Computed values

According to evGW0, Li3VO4·8H2O (space group P1) has a calculated band gap Eg of 7.73 eV. At the PBE level, ZrW2 (space group Fd-3m) shows a calculated density of 13.58 g/cm3, a formation energy ΔEcp relative to the most competing phases of -145 meV per atom, an atomization energy per atom of 7.81 eV atom⁻¹ and a total DOS at the Fermi energy of 0.44 per eV per atom. When it is measured, the density is 14.31 g/cm³ (Cu2Mg type). According to AFQMC on cohesion (with the RPA's size correction), alpha-LiNH2 (space group I-4) has an auxiliary-field QMC cohesive energy E_coh of 3.37 eV atom⁻¹ and a relative correlation contribution to the cohesive energy of 36 %. According to r2SCAN, L12 TiPt3 has a volume per atom of 15.2 Å3/atom. As measured, TiPt3 (Pm-3m) has a volume of 14.80 Å³/atom (diffraction).